Calculated properties

As measured, NbB (Cmcm) has a volume of 11.39 Å³/atom (diffraction). CrB-type NbB (space group Cmcm) was studied in HSE, where its volume equals 11.3 Å³ per atom.
Measurements on ZrAl3 (I4/mmm) find a volume of 17.28 Å³/atom (diffraction). D023 ZrAl3 (space group I4/mmm) was studied in vdW-DF-cx, where its volume equals 17.2 Å³ per atom.
Measurements on LiAlO2 (P41212) find a formation enthalpy of -1190 kJ/mol, or -3.08 eV/atom (298 K, Kubaschewski's thermochemical tables). LiAlO2 (space group P41212) was studied in rev-vdW-DF2, where its enthalpy of formation equals -2.88 eV/atom.
Within RPBE, dolerophanite (copper(II) oxysulfate) is found to have a calculated smallest valence-to-conduction band separation at the same k-point of 0.40 eV.
Within HSEsol, Ce3Ga3Ge2O10S3 (space group P-62c) is found to have a spin magnetic moment of Ce of 0.94 μ_B.
Within HSE06, corrected for spin-orbit coupling, Ca2AlTaO6 (space group P2_1/c) is found to have an enthalpy of formation of -3.17 eV/atom.
As measured, Ba(IO3)2·H2O (C2/c) has a volume of 14.91 Å³/atom (diffraction). Ba(IO3)2·H2O (space group C2/c) was studied in PBE0, where its volume equals 15.3 Å³ per atom.
When Cd4As2I3 (Pa-3) is measured, a = 12.993 Å (single crystal, X-ray diffraction). Cd4As2I3 (space group Pa-3) was studied in RPBE, where its lattice constant a equals 13.576 angstrom.
In the lab, TiO2 (P42/mnm) shows a C33 of 480 GPa, a C44 of 124.43 GPa (rutile, single crystal, 298 K) and a C66 of 189.4 GPa (rutile, single crystal). rutile TiO2 (space group P42/mnm) was studied in HSE, where its elastic stiffness c33 equals 541 GPa, its elastic stiffness c44 equals 133 GPa and its elastic stiffness c66 equals 243 GPa.
Experiment gives YTaO4 (P2/c) an optical gap of 5.1 eV (at an unstated temperature, from absorption and luminescence, on a powder). Within r2SCAN+rVV10, corrected for spin-orbit coupling, M'-yttrium orthotantalate is found to have a calculated band gap of 4.55 eV.
In experiments on InN (P63mc), the bulk modulus is 139 GPa (wurtzite, from measured elastic constants). Within AFQMC, under hydrostatic pressure, InN (indium mononitride) (single point on the r2SCAN geometry) (remark: in a supercell of 12 atoms, carried to the infinite crystal by the RPA) is found to have a K0 of 144 GPa.
Experimentally, AgGaS2 (I-42d) has a highest zone-centre phonon of 368 cm⁻¹ (a transverse E mode). Within revTPSS, chalcopyrite AGS (remark: without LO-TO splitting) is found to have a top zone-centre optical mode of 349 cm^-1.
Within DD-RSH-CAM with spin-orbit coupling, Ba2ZnV2O8 (space group P2_1/c) (single point on the r2SCAN geometry) is found to have a calculated smallest valence-to-conduction band separation at the same k-point of 7.10 eV.
Within r²SCAN, Na7Co2O6 (space group C2/c) is found to have an enthalpy of formation of -1.46 eV/atom.
LaAu2Ge2 (space group I4/mmm) was studied in SCAN, where its longitudinal sound velocity equals 3.72 km/s, its transverse sound velocity equals 1.80 km/s and its T_Debye equals 218 K.
pyrite-type manganese diselenide (space group Pa-3) (single point on the r2SCAN geometry) was studied in PBE0, where its calculated band gap equals 2.29 eV.
As measured, SmScO3 (Pnma) has a = 5.759, b = 7.963, c = 5.528 Å (orthorhombic perovskite, Pnma setting, powder X-ray diffraction, on the paper's own axes). Within r²SCAN, SmScO3 (space group Pnma) is found to have a lattice constant a of 5.774 angstrom, a b of 7.966 angstrom and a c lattice constant of 5.513 angstrom.
As measured, CaB6 (Pm-3m) has a Young's modulus of 451 GPa (CaB6 type). Within PBE+D3, CaB6 (calcium boride) (space group Pm-3m) is found to have an isotropic modulus of rigidity of 87.3 GPa, a polycrystalline elastic modulus E of 221 GPa, an isotropic Poisson ratio ν of 0.263, an elastic stiffness c11 of 452 GPa, an elastic stiffness c12 of 6.9 GPa and an elastic stiffness c13 of 6.9 GPa.
Within HSE, Re2C (space group P6_3/mmc) is found to have an isotropic modulus of rigidity of 306 GPa, a polycrystalline elastic modulus E of 749 GPa, an isotropic Poisson ratio ν of 0.223, an elastic stiffness c11 of 820 GPa, an elastic stiffness c12 of 246 GPa and an elastic stiffness c13 of 218 GPa.
Experimentally, Mg1.75SiH0.5O4 (alloy, hydrous wadsleyite, Imma) has a bulk modulus of 153 GPa (single crystal, 298 K, K0' fixed at 4, X-ray diffraction). Within PBEsol, Reuss's bound at 300 K, on the crystal relaxed again in that, Mg7Si4O14(OH)2 (space group C2) is found to have a K0 of 130 GPa.
As measured, ZrB12 (Fm-3m) has a volume of 7.82 Å³/atom (293 K, diffraction). ZrB12 (space group Fm-3m) was studied in rVV10, where its volume equals 7.8 Å³ per atom.
When Cs2ZnSn3Se8 (P212121) is measured, a = 7.815, b = 12.653, c = 18.375 Å (293 K, diffraction, on the paper's own axes). Cs2ZnSn3Se8 (space group P2_12_12_1) was studied in r2SCANh, where its lattice constant a equals 7.901 angstrom, its b equals 13.079 angstrom and its c lattice constant equals 18.573 angstrom.
When SmRh2 (Fd-3m) is measured, the saturation moment per atom is 0.177 μB (cubic Laves). Within r2SCAN+D4, C15 SmRh2 (remark: 4f moments left out) is found to have a magnetization M of 0.00 Bohr magnetons per atom.
Experimentally, AlV4S8 (F-43m) has a = 9.688 Å (single crystal, single-crystal X-ray diffraction). Within HSE, lacunar spinel AlV4S8 (space group F-43m) is found to have a lattice constant a of 9.851 angstrom.
cubic barium zirconium oxide (structure relaxed with r2SCAN+D4) was studied in r²SCAN (remark: of the electrons alone, at long wavelengths), where its refractive index n equals 2.12 and its birefringence Δn equals 0.000.
Within r²SCAN, L21 Ru2VSi is found to have a spin magnetic moment of V of 0.92 μ_B.
As measured, BiNbO4 (Pnna) has a = 5.683, b = 11.717, c = 4.985 Å (diffraction, on the paper's own axes). Within HSE, BiNbO4 (bismuth orthoniobate) (space group Pnna) is found to have a lattice constant a of 5.707 angstrom, a b of 11.725 angstrom and a c lattice constant of 5.015 angstrom.
In the lab, Ag2Mo2O7 (P-1) shows a = 6.091, b = 7.459, c = 7.667 Å (single crystal, 150 K, single-crystal XRD, on the paper's own axes). triclinic disilver dimolybdate was studied in r2SCAN+rVV10, where its lattice constant a equals 6.074 angstrom, its b equals 7.394 angstrom, its c lattice constant equals 7.632 angstrom, its α equals 111.53 deg, its beta equals 92.20 deg and its angle between the a and b axes equals 114.18 deg.
Within rev-vdW-DF2, EuCd2P2 (space group P-3m1) is found to have a volume of 22.7 Å³ per atom.
As measured, InVO4 (Cmcm) has a bulk modulus of 69 GPa (powder, synchrotron X-ray diffraction in a diamond-anvil cell). orthorhombic indium orthovanadate was studied in optB88-vdW, Reuss's bound, as under hydrostatic pressure, where its K0 equals 74 GPa.
Within GGA-PBE, MnPSe3 (space group R-3) (remark: in its own antiferromagnetic order) is found to have a magnetization M of 0.00 Bohr magnetons per atom.
Experiment gives ZrCo (Pm-3m) a volume of 16.09 Å³/atom (diffraction). B2 ZrCo (space group Pm-3m) was studied in GGA-PBEsol, where its volume equals 15.4 Å³ per atom.